compound, symmetry, case, lab value, theory, calculated smallest direct gap [eV]
BaSrCdF6, Imm2, -, -, r2SCAN+SOC, 5.546
BeAl2Te3Se, #1, "ε_[100] = -1.5%, uniaxial", -, hybrid DFT (HSE06), 2.433
LiBaAs, #194, -, -, SOGGA11-X, 3.014
Ga2AlN3, #119, -, "Ga2AlN3 (alloy, P63mc): band gap = 4.09 eV (film, photoluminescence peak)", PBEsol+D3(BJ), 2.480
RbKCdS2, I-4m2, -, -, M06-SX, 2.084
Mg6HfO8, #225, -, -, DFT-LDA, 4.358
Ca3WO6 (tricalcium tungstate), #12, -, -, N12-SX, 4.829
GaB2N2P, #119, -, -, hybrid DFT (HSE06), 1.961
Mg2CdHgTe4, #156, -, -, WC, 0.751
rock-salt barium monoxide, #225, at a pressure of 8 GPa, "BaO (NaCl type, Fm-3m) at ambient pressure: smallest direct gap = 3.98 eV (single crystal, 2 K, direct gap at X point)", HSEsol, 2.884
hexagonal calcium dihydride, -, initial symmetry P63/mmc, -, HSE12, 3.821
KHS (potassium bisulfide), #107, -, -, hybrid DFT (HSE06), 3.962